Computed values

Crystal & Space group & System & experimental value & Theory & Remark & Result \\
\hline
indium gallium aluminum nitride (InGaAl₂N₄) & #6 & - & - & WC & doubtful: it includes the strain energy of another functional's geometry & E_f -0.8 eV/atom \\
spinel TiCrCuS₄ & #74 & (100)-plane biaxial strain: +1%, cell clamped out of plane & - & DFT (LDA) & - & electronic density of states near the Fermi level (within about 0.4 eV) 0.328 states/eV per atom; spin polarization near the Fermi level 37.71 %; maximum atom-resolved spin moment 3.099 Bohr magnetons \\
PbAs₂Se₂Te₂ & #166 & - & - & rVV10 & - & density 6.402 g/cc; average nearest-neighbor distance 2.918 angstrom; a-axis length 4.151 angstrom; c-axis length 40.16 angstrom; average nearest-neighbor distance at the 6-coordinate Se site 3.004 angstrom \\
NbMoSe4 & Cm & - & - & GFN1-xTB (tight binding) & - & electronic density of states near the Fermi level (within about 0.2 eV) 0.715 states/eV per atom \\
scandium gallium nitride (ScGaN₂) & #33 & - & - & DFT-PBE & - & calculated Eg^dir 3.298 eV \\
zirconium molybdenum telluride (ZrMoTe₄) & #187 & - & - & rev-vdW-DF2 & - & E_f -0.5 eV/atom \\
iron manganese oxide (FeMnO₂) & #12 & - & - & revPBE & - & net spin moment 0.0 Bohr magnetons per atom \\
vanadium selenide (VSe₂) & - & nanosheet & - & DFT-PBEsol & doubtful & electronic density of states near the Fermi level (within about 0.2 eV) 0.731 states/eV per atom; spin polarization near the Fermi level -11.14 %; maximum atom-resolved spin moment 0.255 Bohr magnetons \\
Na2NiO2 & P21/m & - & - & vdW-DF-cx & - & E_f -1.3 eV/atom \\
Rb2MgF4 & I4/mmm & on the lattice of K2MgF4 & - & PBE+D3(BJ) & - & calculated band gap 7.0 eV \\
nickel silicide (NiSi) & #194 & - & NiSi (Pnma): density 5.99 g/cm³ & DFT-PBE & - & density 4.648 g/cc; average nearest-neighbor distance 2.252 angstrom; a-axis length 3.987 angstrom; c-axis length 4.504 angstrom; minimum nearest-neighbour distance for Ni 2.252 angstrom \\
calcium lead hafnium oxide (CaPbHf₂O₆) & #123 & - & - & SevenNet-0 (machine-learned potential) & - & VRH shear modulus G 82.45 GPa; E_VRH 212.4 GPa; elastic stiffness constant C11 331.5 GPa; elastic stiffness constant C12 85.62 GPa; elastic stiffness constant C13 85.19 GPa; elastic stiffness constant C33 327.4 GPa \\
aluminum gallium selenide (Al₃GaSe₆) & #146 & - & - & DFT-PBEsol & - & density 5.035 g/cc; average nearest-neighbor distance 2.518 angstrom; a-axis length 6.415 angstrom; c-axis length 17.33 angstrom; average nearest-neighbor distance at the 4-coordinate Se site 2.565 angstrom \\
B27-TiB & - & (001) plane strained biaxially by +2% & unstrained TiB (Pnma): volume 10.67 Å³/atom (diffraction) & DFT-PBEsol & - & mean atomic volume 11 Å³/atom \\
alpha-Nb₂C & #62 & (001) plane strained biaxially by +0.75% & - & DFT (LDA) & - & electronic density of states near the Fermi level (within about 0.4 eV) 0.472 states/eV per atom \\
scandium indium aluminum nitride (Sc₄InAl₃N₈) & #12 & - & - & PET-OMat-S (machine-learned potential) & - & E_f -1.3 eV/atom \\